First-principles data

SiGe (P21/m, monoclinic), germanium-site sulfur (next to 3 Ge and 1 Si), +2% biaxial strain in the (001) plane (cubic {110}), 1 in 16 substituted by GGA-PBEsol -> lattice parameter a 5.644 Å, unit cell dimension b 4.002 Å, c lattice constant 7.755 Å, average distance from the dopant site to its 4 nearest neighbors 2.528 Å, volumetric strain based on volume per atom -0.228 %
Sc6B2TlSn (Fm-3m, cubic) by LDA (remark: doubtful: it includes the strain energy of another functional's geometry) -> excess enthalpy over a mechanical mixture of Pm-3m Sc3BSn and Pm-3m Sc3BTl -6.709 meV/atom
PbPTe3 (R-3, rhombohedral), isolated sheet, layer number N = 1 by LDA -> VBM depth below vacuum 5.37 eV
Mg3ZnO4 (Pmmm, orthorhombic) by GGA-PBEsol -> calculated max. energy gap near E_F 2.901 eV, calculated energy separation between the highest filled and lowest empty states 2.901 eV
MoWSi4 (Cmmm), neutral Si vacancy (next to 3 Mo, 5 Si and 2 W), 36-atom cell, from the pure elements by GGA-PBEsol -> formation energy E_f 3.13 eV
Ge2SSe (Pmc21, orthorhombic), isolated sheet, 3-layer-thick film by optB88-vdW (remark: doubtful) -> VBM depth below vacuum 4.89 eV; vs experimental value: Ge2SSe (alloy, Pnma): ionisation energy = 5.6 eV (XPS)
BaSrO4 (Pmn21, orthorhombic), (100) facet, thickness t = 10.1 Å by PBE+D3(BJ) -> calculated energy gap 2.39 eV
Co3InSnS2 (R-3m), Sb substituting for Sn, 1 in 4 by GGA-PBE -> net spin magnetic moment per cell 1 Bohr magnetons, maximum spin magnetic moment on a single atom 0.109 Bohr magnetons
α-Hf, neutral nitrogen interstitial, supercell of 36 atoms by vdW-DF-cx -> density of states within about 0.4 eV of the Fermi energy 0.812 states/eV per atom
Ge3C (R3m), P substituting for Ge (site 9 of 12), 8.33% P by r²SCAN -> lattice parameter a 3.646 Å, c lattice constant 70.95 Å, average distance from the dopant site to its 4 nearest neighbors 2.058 Å, volumetric strain based on volume per atom -1.099 %
HfAlN2 (P-3m1) by GGA-PBEsol -> calculated energy gap 0.00 eV
SnGeSeTe (R3m, rhombohedral) by GGA-PBE (remark: doubtful) -> hole effective mass (harmonic mean over directions) 0.168 m0
B2 RuTi (Pm-3m, cubic), titanium-site zinc, doped with 25% zinc by WC -> density of states within about 0.4 eV of the Fermi energy 0.631 states/eV per atom
Na4Ag2SbAs (Amm2, orthorhombic) by PET-MAD-S 1.6 (machine-learned potential) -> G_H 15.94 GPa, aggregate Young's modulus Y (VRH) 39.87 GPa, highest phonon frequency at q = 0 for the cell used in the calculation 223.2 1/cm, excess enthalpy over a mechanical mixture of Cmcm Na2AgSb and Cmcm Na2AgAs 4.075 meV/atom, Poisson's ratio from the Hill-averaged bulk and shear moduli 0.251, polycrystalline longitudinal elastic wave velocity v_l 3.345 km s⁻¹
IrAgCuAl9 (P4mm) by GGA-PBE -> density of states within about 0.4 eV of the Fermi energy 0.327 states/eV per atom
K2SnGeSb2 (P3m1, trigonal), tin-site bismuth (site 1 of 2), 1 out of 8 by r²SCAN (remark: doubtful: the moment doesn't fit the electron count, so bands are partly filled on this k-mesh) -> net spin magnetic moment per cell 0.557 Bohr magnetons, maximum spin magnetic moment on a single atom 0.053 Bohr magnetons
TiHfCN (R3m, rhombohedral), (11-20) facet, thickness t = 9.5 Å by r²SCAN -> WF 3.22 eV
MoSeTe (C2/m, monoclinic), isolated sheet, layer number N = 1 by rev-vdW-DF2 -> EA 4.07 eV
ZnTe, (110) facet, thickness t = 8.5 Å by HSE06@PBE -> VBM depth below vacuum 5.59 eV; vs experimental value: ionisation energy = 5.76 eV ((110) face)
Na2LiRh3O6 (C2/m, monoclinic) by GGA-PBE -> low-frequency dielectric constant 25.2
BaSr3S4 (Pm-3m, cubic) by GGA-PBE -> density 3.732 g/cm³, average nearest-neighbor distance 3.086 Å, lattice parameter a 6.172 Å, average bond length from Sr to its 6 closest atoms 3.086 Å, average bond length from Ba to its 6 closest atoms 3.086 Å
Ru2Co3Si5 (P4/mmm, tetragonal), cobalt-site iridium (14-fold site), 1 out of 12 by GGA-PBE (remark: doubtful: it includes the strain energy of another functional's geometry) -> substitution energy E_sub 0.35 eV
LaB6 (Pm-3m), (110) surface, 14.7 Å film by PBE+D3 (remark: doubtful: it includes the strain energy of another functional's geometry) -> surface formation energy 3.11 J m⁻²
Sr2PdO3 (Immm), (100) surface, 7.2 Å film by GGA-PBE -> surface formation energy 1.08 J m⁻²